DFT results

crystal; space group; system; functional; remark; result
ScTi2N; Cmmm; -; PBEsol; -; "density ρ 4.37 g/cm³; signed distance to the hull of all other phases (positive above) 78 meV atom⁻¹; total density of states (TDOS) at EF 0.90 per eV per atom"
Pd4YSi2; Pnma; (010) face; r2SCAN; -; surface energy per unit area 1.37 J m⁻²
CsHg2Pb4; Cmmm; -; r2SCAN+rVV10; -; cell volume per atom 33.3 Å3/atom
NiRh2; Immm; -; OFR2; -; E_form 0.04 eV/atom
CuNiSc; Imma; (100) face, NM calculation; r2SCAN; -; surface energy per unit area 1.84 J m⁻²
BaLi2S2; P-3m1; -; an estimate of Ce³⁺'s light (PBEsol ΔSCF and a learned potential's force constants, scaled to measurement); -; estimated Eem (Ce³⁺, 5d→4f) 2.68 eV
Hg3Ti3O; Fd-3m; -; r2SCAN+rVV10; -; net spin moment 0.00 μB per atom
NiSb2O4; P4_2/mbc; (100) face; r2SCAN+U+rVV10; -; surface energy per unit area 0.72 J m⁻²
Ta8Y7LaSr16O48; I4/m; -; r2SCAN; -; cell volume per atom 14.3 Å3/atom
GaTi2; P6_3/mmc; -; revTPSS; -; net spin moment 0.00 μB per atom
CrZr48Si15; P1; -; LDA; -; cell volume per atom 19.5 Å3/atom
Ru2ZrBa3O9; P6_3/mmc; (11-23) face; r2SCAN; -; surface energy per unit area 1.30 J m⁻²
Be2ZnS3; Fdd2; -; HSE06; -; calculated minimum direct band gap 4.08 eV
Ga2InN3; Cmc2_1; -; derived from a search for surface states (r2SCAN); may differ on a face or cut of like energy; bulk bandgap retention at the surface with a semilocal functional 86 %
Hg3B2O6; R-3c; -; HSE06; -; calculated energy band gap 3.90 eV
AlGd3O; Pm-3m; (100) face; r2SCAN; on the Gd2O side of (100), with the saddle 0.01 eV below the gas; H2 dissociation barrier starting from the gas-phase molecule at the r2SCAN level 0 eV